## Ba₂Nb₆O₁₅(TeO₃)₂ (No. 12), (111) facet, top layer O, then O, Te, O, Ba and O
r2SCAN results
surface energy: 0.66 J/m2

## La₄Cu₆MnS₁₀ (No. 2), (011̄) facet, top layer Cu, then S, from the bulk band edges
HSE06 results
electron affinity: 2.79 eV

## SrZr(PO₄)₂ (No. 2), (010) facet, top layer Sr, then O, from the bulk band edges
r2SCAN results
ionization energy: 5.40 eV

## Al4C2SeS (I-4), F on S's site, in the growth that favours it most
r²SCAN with HSE06 band edges results
formation energy with Fermi level in mid gap: 0.89 eV

## Rb₅LiO₂Te (No. 123), Ni substitutional on Li
HSE06 results
remark: further charges may be stable
transition level above valence band (+1/0): 1.35 eV
transition level below conduction band (+1/0): 0.60 eV

## orthorhombic GeS₂ (No. 43)
r²SCAN+rVV10 results
volume: 25.3 Å³/atom
observed: volume = 24.82 Å³/atom (diffraction)

## TbNi₄Au (No. 216), (110) facet, top layer a half layer of Ni, then TbNi₂Au
r2SCAN results
work function: 3.79 eV

## NaCdAs (No. 62), Ho substitutional on Na
HSE06 results
remark: further charges may be stable; 4f levels left out
transition level above valence band (+2/+1): 0.23 eV
transition level below conduction band (+2/+1): 0.00 eV
transition level above valence band (+1/0): 0.23 eV
transition level below conduction band (+1/0): 0.00 eV